{"compound": "β-NaS", "space_group": "P63/mmc", "system": "+0.5% uniaxial strain along [0001]", "method": "HSE06", "theoretical direct gap Eg,dir [eV]": 2.346}
{"compound": "SiGe3C4", "space_group": "P-43m", "system": "+2% uniaxial strain along [001], other dimensions held", "method": "PBE0@PBE", "theoretical bandgap [eV]": 3.02}
{"compound": "SiC4", "space_group": "R3m", "system": "-2% isotropic strain within the (0001) plane", "method": "PBE", "strain-induced change in total energy [meV per atom]": 14.97, "avg. in-plane stress (+ = tension) [GPa]": -16.09}
{"compound": "ErYGaCd", "space_group": "F-43m", "method": "PET-OMat-S (machine-learned potential)", "remark": "without LO-TO splitting", "highest-frequency Γ mode without LO–TO splitting [cm^-1]": 140}
{"compound": "V3Co3C", "space_group": "Fd-3m", "method": "PBE", "net magnetic moment μ [μ_B/atom]": 0.00}
{"compound": "CsCl-type MgPd", "method": "PBEsol", "volume per atom [Å³/atom]": 15.6, "measured": "volume = 15.19 Å³/atom (diffraction)"}
{"compound": "wurtzite CdS", "space_group": "P6_3mc", "system": "-1.6% isotropic strain within the (0001) plane", "method": "GW (G0W0 from PBE)", "theoretical direct gap Eg,dir [eV]": 1.792, "measured": "unstrained CdS (hexagonal, P63mc): band gap = 2.42 eV"}
{"compound": "MgCdHgTe3", "space_group": "P3m1", "method": "PBEsol", "volume per atom [Å³/atom]": 34.1}
{"compound": "HfTi4CN4", "space_group": "Imm2", "system": "on the lattice of HfZr4CN4", "method": "PBEsol", "density of states N(E) averaged over approximately EF ± 0.2 eV [states/eV per atom]": 0.443}
{"compound": "CoNi3Si8", "space_group": "Pmmm", "system": "uniaxially strained by +3.6% along [001], zero transverse strain", "method": "PBEsol", "strain-induced change in total energy [meV per atom]": 13.02, "uniaxial tensile stress (negative in compression) [GPa]": 8.736}
{"compound": "AlGaP2Se8", "space_group": "C2", "method": "PBEsol", "directional harmonic mean hole mass ⟨1/mh*⟩⁻¹ [m_e]": 0.461, "Voigt–Reuss–Hill shear modulus [GPa]": 13.74, "aggregate Young's modulus Y (VRH) [GPa]": 34.17, "Hill-averaged Poisson ratio": 0.244, "polycrystalline longitudinal sound velocity [km s⁻¹]": 3.034}
{"compound": "TiCoNi2Al2", "space_group": "P3m1", "system": "+3% isotropic strain within the (0001) plane", "method": "r2SCAN", "density of states N(E) averaged over approximately EF ± 0.2 eV [states/eV per atom]": 0.797}